First-principles data

PBEsol+SOC gives cubic AlCo2Ta (Fm-3m) (+0.5% equibiaxial strain in (001)) a calculated energy gap of 0.0 eV. HISS gives cubic CuRhSnTi (F-43m) a calculated energy gap of 0.2 eV. Experimentally, InBr (Cmcm) has a band gap of 2.13 eV (an indirect exciton gap, at 2 K, by wavelength-modulated absorption, on a single crystal). HSEsol gives orthorhombic indium monobromide (Cmcm) (-1.5% equibiaxial strain in (010)) a calculated energy gap of 0.8 eV. DFT-r2SCAN gives monoclinic Nb2Re2S7Te (Pm) a calculated energy gap of 0.6 eV.